Formula  Symmetry  System  Theory  Calculated VBM–CBM gap [eV]  experimental value
ordered Bi2Te1.5Se1.5  -  nanosheet  PBEsol+D3  0.78  -
In4AlP4As  Cm, monoclinic  in the unit cell of In4AlP4Sb  PBE+D3  0.30  -
In2GaSeS3  P3m1  at 6 GPa  DFT-PBE  0.00  -
CaHfFe4  P-6m2, hexagonal  without spin polarization  DFT-r2SCAN  0.00  -
ordered HgS0.5Se0.5  R3m, rhombohedral  -  rSCAN  0.00  -
WMoO6  Pmm2  -4.5% biaxial strain in the (001) plane  HSE06@PBE  1.84  -
NaNO2  Imm2  +2% uniaxial strain along [010], other dimensions held  HSE06@PBE  4.43  unstrained NaNO2 (Imm2): optical gap = 3.22 eV (77 K, optical absorption onset)
elpasolite caesium lithium yttrium chloride  Fm-3m, cubic  -  HSE06@PBE  6.54  band gap = 7.5 eV (estimate from optical spectroscopy)